Simulation summary

tetragonal K2TeBr4I2 [I4/mmm, tetragonal] was studied in DFT (PBEsol), where its mean atomic volume equals 36 Å3/atom.
tetragonal TaTi3 [I4/mmm, tetragonal] was studied in EAM (force field), where its mean atomic volume equals 18 Å3/atom.
Within PET-OMAD-S (machine-learned potential), Pb4CdSTe4 [R-3m] is found to have a mean atomic volume of 30 Å3/atom.
Within DFT (PBEsol), SrAgSCl [P4/nmm] (-1.2% uniaxial strain along [001]) is found to have a mean atomic volume of 22 Å3/atom.
In experiments on unstrained InSb (F-43m), the volume is 33.85 Å³/atom (diffraction). Within PET-OMat-S (machine-learned potential), zinc-blende indium monoantimonide (+2.4% axial strain in the [001] direction) is found to have a mean atomic volume of 37 Å3/atom.
Experimentally, RbIO3 (Pm-3m) has a volume of 18.47 Å³/atom (diffraction). Within r2SCAN meta-GGA, rhombohedral rubidium iodate [R3c, rhombohedral] is found to have a mean atomic volume of 19 Å3/atom.
NiAs-type ScTe [P63/mmc] was studied in OFR2, where its mean atomic volume equals 25 Å3/atom.
Measurements on AgGaSe2 (I-42d) find a volume of 24.26 Å³/atom (diffraction). Within PET-OMAD-S+D3(BJ) (machine-learned potential), chalcopyrite silver selenogallate is found to have a mean atomic volume of 23 Å3/atom.
Within PBE0, monoclinic Ca3AlGa2Si2TaO14 [C2, monoclinic] is found to have a mean atomic volume of 12 Å3/atom.
monoclinic V4NiPd [P2/m, monoclinic] was studied in HSE06 hybrid DFT, where its mean atomic volume equals 13 Å3/atom.
CdZnSeTe [Pmm2] (+1% biaxial strain in the (001) plane) was studied in r2SCAN meta-GGA, where its mean atomic volume equals 29 Å3/atom.
Within r2SCAN meta-GGA, monoclinic NbSi3C4 [Cm, monoclinic] is found to have a mean atomic volume of 11 Å3/atom.
Within DFT (PBEsol), orthorhombic ZnMgO2 [Pmmn, orthorhombic] is found to have a mean atomic volume of 10 Å3/atom.
Within DFT (PBEsol), orthorhombic Ba2CuO3 [Immm, orthorhombic] (biaxially strained by +0.75% in the (001) plane) is found to have a mean atomic volume of 17 Å3/atom.
monoclinic CdSnS2 [C2/m, monoclinic] was studied in DFT (PBEsol), where its mean atomic volume equals 22 Å3/atom.
Experiment gives unstrained Sr2TiO4 (I4/mmm) a volume of 13.58 Å³/atom (diffraction). K2NiF4-type distrontium titanate (biaxially strained by +1% in the (110) plane) was studied in PET-OMAD-S (machine-learned potential), where its mean atomic volume equals 14 Å3/atom.
Within GFN1-xTB (tight binding), monoclinic InGa2AlP4 [C2/m, monoclinic] is found to have a mean atomic volume of 19 Å3/atom.
Ba3As2P4N8O6 [P-1] was studied in r2SCAN meta-GGA, where its mean atomic volume equals 14 Å3/atom.
MgCu2PbTe4 [I-42m] was studied in r²SCAN+rVV10, where its mean atomic volume equals 30 Å3/atom.
Within PET-MAD-S 1.6 (machine-learned potential), triclinic K3ZnF6 [P-1, triclinic] is found to have a mean atomic volume of 16 Å3/atom.
rhombohedral In2Al2P3As [R3m, rhombohedral] (+2% axial strain in the [0001] direction) was studied in DFT (PBEsol), where its mean atomic volume equals 24 Å3/atom.
CdZn3SnO6 [R3m] was studied in SevenNet-0+D3(BJ) (machine-learned potential), where its mean atomic volume equals 13 Å3/atom.
Experimentally, Cr3Si (Pm-3n) has a volume of 11.81 Å³/atom (diffraction). A15 trichromium silicide was studied in SOGGA, where its mean atomic volume equals 11 Å3/atom.
NbMo2 [P4/mmm] was studied in PET-OMat-S (machine-learned potential), where its mean atomic volume equals 17 Å3/atom.
Within BEEF-vdW, A15 V3Al (remark: doubtful) is found to have a mean atomic volume of 14 Å3/atom.
Experimentally, RuAl (Pm-3m) has a volume of 13.39 Å³/atom (diffraction). tetragonal ruthenium monoaluminide [I4_1/amd, tetragonal] was studied in DFT (PBEsol), where its mean atomic volume equals 14 Å3/atom.
orthorhombic MoRu [Pmma, orthorhombic] was studied in HSE06 hybrid DFT, where its mean atomic volume equals 14 Å3/atom.
trigonal PdCuNiSn2 [P3m1, trigonal] was studied in SevenNet-0 (machine-learned potential), where its mean atomic volume equals 18 Å3/atom.
tetragonal BeZnGe2As4 [I-4, tetragonal] was studied in SevenNet-l3i5+D3(BJ) (machine-learned potential), where its mean atomic volume equals 21 Å3/atom.
rhombohedral In2GaAlP4 [R3m, rhombohedral] was studied in r2SCAN meta-GGA, where its mean atomic volume equals 23 Å3/atom.
orthorhombic GdCoGe3 [Fmm2, orthorhombic] was studied in DFT (PBEsol), where its mean atomic volume equals 17 Å3/atom.
RbZnSb [P-6m2] was studied in r2SCAN meta-GGA, where its mean atomic volume equals 34 Å3/atom.